First-principles data

HISS run on C1 Ga1 Hf1 Nb1 [P-3m1, trigonal] finished: calculated Eg = 0.0 eV
HSE06 run on trimanganese silicide (Mn3Si) [Pm-3n, cubic], on the lattice of Mo3Si finished: calculated Eg = 0.0 eV [observed: unstrained Mn3Si (Fm-3m): band gap = 0 eV (metallic, no gap)]
HSE06+D3(BJ) run on titanium nitride bromide (TiNBr) [R-3m, rhombohedral] finished: calculated Eg = 1.4 eV
HSE06 run on Br4 Cs2 I2 Te1 [I4/mmm, tetragonal] finished: calculated Eg = 2.3 eV [observed: Br4 Cs2 I2 Te1 (alloy, Fm-3m): band gap = 1.73 eV (300 K, UV-vis absorption)]
r2SCAN run on Co2 Ni1 Si3 [C2/m, monoclinic] finished: calculated Eg = 0.0 eV
HSE06 run on TiAl3-type Pd3In, at 2.5 GPa finished: calculated Eg = 0.0 eV
HSE06 run on ordered Al2CS0.5Se0.5 [I-4, tetragonal], +1.8% shear strain between [100] and [001] finished: calculated Eg = 2.3 eV
HSE06 run on Co2 Hf1 Si2 [I4/mmm, tetragonal], -1.5% biaxial strain in the (100) plane finished: calculated Eg = 0.0 eV
r2SCAN run on I4 In1 K2 Na1 [P2/m, monoclinic], -0.75% uniaxial strain along [010] finished: calculated Eg = 3.1 eV
HSE06 run on chromium tetraboride (CrB4) [Immm, orthorhombic], -1.6% biaxial strain in the (001) plane finished: calculated Eg = 0.0 eV
HSE06 run on Al2 Cu2 Ir1 Ni1 W2 [P-4m2, tetragonal], on the lattice of Ti2IrNiCu2Al2 finished: calculated Eg = 0.0 eV
DSH run on Al1 Ga1 In1 P3 [Cm, monoclinic], on the lattice of InGaAlAs3 finished: calculated Eg = 1.8 eV
N12-SX run on Al1 B1 N2 [R3m, rhombohedral], +1.5% uniaxial strain along [0001] finished: calculated Eg = 4.1 eV
DD-RSH-CAM run on Ba1 F6 Te1 [C2/m, monoclinic] finished: calculated Eg = 8.7 eV
PBEsol0 run on As2 Ga1 In2 P1 [P3m1, trigonal] finished: calculated Eg = 1.1 eV
r2SCAN run on Sn6STe5 [P-3m1], at 1 GPa finished: calculated Eg = 0.0 eV
PBEsol0 run on NaBe4As3 [P4/mmm] finished: calculated Eg = 1.4 eV
HISS+SOC run on As1 Bi3 Hg2 Sn2 [C2, monoclinic] finished: calculated Eg = 0.0 eV
LDA run on GaInAsSb [P3m1], +1.5% biaxial strain in the (11-20) plane finished: calculated Eg = 0.0 eV
PBEsol run on CaIrGe3 [I4mm] finished: calculated Eg = 0.0 eV
HSE12+SOC run on ordered SrAgP0.5As0.5 [P-6m2, hexagonal] finished: calculated Eg = 0.8 eV
HISS run on Al2 As4 Be1 Si1 [I-42m, tetragonal] finished: calculated Eg = 2.1 eV
TM run on Mg2Al3In3 [C222] finished: calculated Eg = 0.0 eV
HSE06 run on germanium(IV) sulfide (GeS2) [I-42d, tetragonal] finished: calculated Eg = 3.8 eV [observed: GeS2 (phase not stated): band gap = 3.4 eV]
PBEsol run on barium pernitride (BaN2) [C2/c, monoclinic], on the lattice of RaN2 finished: calculated Eg = 0.0 eV
HSE06 run on 2H delafossite copper(I) aluminate finished: calculated Eg = 3.5 eV
HSE06 run on ScGa2N3 [Imm2], on the lattice of ScIn2N3 finished: calculated Eg = 2.4 eV
r2SCAN run on Al1 As2 Ga2 P1 [I-4m2, tetragonal], +0.8% biaxial strain in the (001) plane finished: calculated Eg = 1.7 eV
M06-SX run on CaSi2 [P6/mmm], on the lattice of BaSi2 finished: calculated Eg = 0.0 eV [observed: unstrained CaSi2 (6-layer polytype, R-3m): band gap = 0 eV (metallic, no gap)]
PBEsol run on Zr3FeO [Pm-3m], on the lattice of Zr3TiO finished: calculated Eg = 0.0 eV
TM run on Al1 Bi1 Ga1 P1 [Pmm2, orthorhombic], on the lattice of GaAlPSb finished: calculated Eg = 0.0 eV
r2SCAN+SOC run on Cu1 Mo1 Zn2 [P4/mmm, tetragonal] finished: calculated Eg = 0.0 eV